Computed values

According to r2SCAN, hexagonal MnGeN2 [P63/mmc] has a transverse sound velocity vt of the polycrystalline aggregate of 4.480 km s⁻¹ and a Debye temperature derived from elastic moduli of 671.0 K. According to vdW-DF2, trigonal Sc3NiZn2 [P-3m1] (external pressure of 3 GPa) has a volume of 18 A^3/atom. At the PET-OMat-S (machine-learned potential) level, IrPtNi2Al4 [R-3m] shows a volume of 13 A^3/atom. At the PBEsol level, orthorhombic Co5CuTi6 [Cmmm] (biaxially strained by +2% in the (100) plane) shows an a of 4.075 Å, a cell parameter along the b axis of 12.76 Å, a lattice constant c of 6.057 Å, a theoretical density of 6.808 g/cm3, an average distance from each atom to its closest neighbor of 2.535 Å and a minimum distance from Ti to its nearest neighbors of 2.519 Å. At the DD-r2SCANH level, tetragonal Al2GeSe [I-42d] (-2.4% biaxial strain in (001), no Poisson relaxation) shows a calculated bandgap energy of 1.8 eV. At the SevenNet-l3i5 (machine-learned potential) level, Zr2Ti2Fe2As3 [Amm2] shows a volume of 16 A^3/atom. At the PET-OMat-S (machine-learned potential) level, tetragonal AgGaS2 [P-4m2] shows a K0 of 61 GPa. Experimentally, AgGaS2 (chalcopyrite, I-42d) has a bulk modulus of 67 GPa. At the LDA level, cubic CaH2 [Fm-3m] (input cell of Pbcn symmetry) shows a volume of 12 A^3/atom. Experiment gives CaH2 (Pnma) a volume of 12.25 Å³/atom (150 K, diffraction). At the HSE06 level, Mg3HfSe2Br6 [P21/c] shows a calculated lowest direct bandgap of 2.846 eV. According to r2SCAN, a 2D slab of ordered SnSe0.5Te0.5 has an E_vac − E_CBM of 3.3 eV. According to r2SCAN, HgZn4Te5 [R3m] (-1% uniaxial strain along [0001]) has a harmonic mean of the directional hole effective masses of 0.236 mₑ, a strain energy of 0.733 meV/atom and a σ_uniaxial (tensile > 0) of -0.775 GPa. At the PBEsol level, hexagonal Mg3La3Pt2Zn [P-62m] shows a volume of 23 A^3/atom. According to r2SCAN, orthorhombic WCo6Al5 [Cmmm] (spin polarisation off) has a near-Fermi-level density of states (DOS, window half-width ≈ 0.4 eV) of 0.779 states/eV per atom. According to SevenNet-l3i5 (machine-learned potential), tetragonal KLaRu2O6 [P4/mmm] has an elastic modulus C44 of 51.76 GPa, a ν_VRH of 0.343, a longitudinal acoustic velocity (polycrystalline average) of 6.272 km s⁻¹, a transverse sound velocity vt of the polycrystalline aggregate of 3.063 km s⁻¹ and a Debye temperature derived from elastic moduli of 439.6 K. At the r2SCAN+D3(BJ) level, monoclinic C7H8N4Te [P21] (remark: doubtful: the cell isn't fully relaxed) shows a harmonic mean of the directional hole effective masses of 4.758 mₑ. According to r2SCAN, rhombohedral Y4N3 [R-3m] (external pressure of 4 GPa) has a near-Fermi-level density of states (DOS, window half-width ≈ 0.2 eV) of 0.238 states/eV per atom.